Crystal; Symmetry; Theory; Remark; Magnetic moment per atom [μB/atom]; experiment
orthorhombic HgAgTeCl; Pbam; r²SCAN+rVV10; -; 0.00; -
GdPd3; Pm-3m; DFT (r2SCAN); the magnetic order is undecided; 0.00; saturation moment per atom = 1.75 μB (cubic AuCu3 type, 1.8 K, isothermal magnetisation)
orthorhombic cesium lanthanum cadmium telluride (CsLaCdTe₃); Cmcm; r²SCAN+rVV10; -; 0.00; -
cubic ordered Cu₃Ta₀.₅Nb₀.₅Se₄; F-43m; DFT (r2SCAN); -; 0.00; -
triclinic Ga₂Si₂O₇; P-1; hybrid DFT (HSE06); -; 0.00; -
tetragonal potassium silver selenide (KAgSe); P4/nmm; DFT (r2SCAN); -; 0.00; -
orthorhombic Ca-Pt-Zn compound Ca₂Pt₂Zn; Immm; r²SCAN+rVV10; -; 0.00; -
Nb4SiTe4; Pbam; DFT (r2SCAN); -; 0.00; -